- AlNaSi2N4 (I-4): DFT (PBE) effective mass of electrons 0.76 m_e
- Hg4ICl7 (Pm): HSE06@PBE computed band gap 1.60 eV
- Mo2Ta2O11 (R-3m), +2.25% strain applied along the [11-20] axis: HSE06@PBE computed minimum direct band gap 4.334 eV
- TaPb2ScS6 (Fm-3m): SevenNet-l3i5 (machine-learned potential) volume per atom 23.7 Å3/atom
- Ni4PtPd2Fe (P4mm), +1.5% strain applied along the [001] axis: DFT (PBE) length of lattice vector a 3.728 angstrom, c 7.420 angstrom, density 11.25 g cm⁻³, mean NN distance 2.551 angstrom, shortest center-to-vertex distance in the Pt coordination polyhedron 2.589 angstrom, longest Pt–X distance (X = first-shell neighbor) 2.790 angstrom
- In2Cu3Au (P-6m2): r2SCAN meta-GGA DOS within ~0.2 eV of EF 0.198 states/eV per atom
- hexagonal LaBr3, under biaxial strain of -1.2% in the (0001) plane: DFT (PBEsol) strain along the (0001) plane normal 1.207 %
- Ti3Zr2Ba2O12 (R-3), +3% strain applied along the [11-20] axis: DFT (PBEsol) effective mass of electrons 2.11 m_e
- NiCoSi2 (P21), +1% strain applied along the [001] axis: DFT-LDA DOS within ~0.2 eV of EF 0.389 states/eV per atom, total energy per atom referenced to zero strain 0.700 meV atom⁻¹, longitudinal stress in uniaxial tension (+) or compression (−) 2.228 GPa
- ZnCd5S5Se (P2), +3% strain applied along the [001] axis: DFT (PBEsol) computed band gap 0.94 eV
- AlAgCoTi (P4mm), under biaxial strain of -2.4% in the (001) plane: EAM (force field) (remark: doubtful: it relaxed to a cell whose proportions differ from the given one's by over 8%; without LO-TO splitting) highest-frequency Γ mode without LO–TO splitting 280 1/cm
- AlCdS2Cl (P2/m): r²SCAN+D3(BJ) hole effective mass (harmonic mean over directions) 0.850 m_e
- w-InN: PET-OMat-S (machine-learned potential) Hill-averaged shear modulus GH 55.64 GPa, Hill-averaged Young's modulus 144.4 GPa, C11 198.5 GPa, C12 84.22 GPa, C13 76.80 GPa, C33 198.6 GPa; vs experimental value: C12 = 104 GPa (wurtzite, 300 K); InN (P63mc): C11 = 225 GPa (film, grazing-incidence inelastic x-ray scattering), C13 = 108 GPa (film, grazing-incidence inelastic x-ray scattering), C33 = 265 GPa (film, grazing-incidence inelastic x-ray scattering)
- PbSb2Te4, sheet: DFT (PBEsol) lowest ω_opt(Γ) (< 0 if imaginary) 32.24 1/cm
- B2 AuMg (Pm-3m): AM05 volume per atom 17.3 Å3/atom; vs experimental value: volume = 17.48 Å³/atom (diffraction)
- Hf2SrBaO6 (P4/mmm), -1% strain applied along the [001] axis: r2SCAN meta-GGA total energy per atom referenced to zero strain 1.580 meV atom⁻¹, longitudinal stress in uniaxial tension (+) or compression (−) -3.453 GPa
- HfGeTi2O8 (Pmm2): DFT (PBEsol) formation energy from the elements -2.73 eV/atom
- Ge4SSe2Te (Pm): rVV10 formation energy from the elements -0.24 eV/atom
- Ga6Fe6Sc (Immm): DFT-LDA volume per atom 12.8 Å3/atom; vs experimental value: volume = 13.99 Å³/atom (diffraction)
- AlBN2 (P3m1), under biaxial strain of -1.6% in the (0001) plane: GW (G₀W₀@PBEsol) computed band gap 5.34 eV
- AlWN (P4/nmm): r2SCAN meta-GGA (remark: doubtful: it includes the strain energy of another functional's geometry) formation energy from the elements -0.13 eV/atom
- PbSi5N8 (R-3m), under biaxial strain of +4.5% in the (0001) plane: r2SCAN meta-GGA (remark: doubtful) low-frequency dielectric constant 18.1
- YCrO3 (Pnma), -0.5% biaxial strain in the (001) plane: WC (remark: not the ground state) net spin moment 0.60 Bohr magnetons per atom
- Cu2FeSnSe4 (I-42m), +1% biaxial strain in the (001) plane: HSE03 net spin moment 0.00 Bohr magnetons per atom